Calculated properties

[r²SCAN+rVV10] orthorhombic TlS (thallium monosulfide) (Pnma): atomic volume = 27 Å³/atom [lab value: TlS (I4/mcm): volume = 25.76 Å³/atom (diffraction)]
[mBJ] orthorhombic SrAl2Se4 (Cccm): calculated difference between the lowest direct gap and the fundamental band gap in mBJ = 0.09 eV
[G0W0 with the Bethe-Salpeter equation (from r²SCAN)] Na3Mg2SbO6 (C2/m) (remark: estimated for the indirect exciton, with the direct one at 5.70 eV): calculated Eg^opt (G0W0+BSE) = 5.58 eV
[r²SCAN] rhombohedral KLi6TaO6 (R-3m): net magnetization = 0.0 Bohr magnetons per atom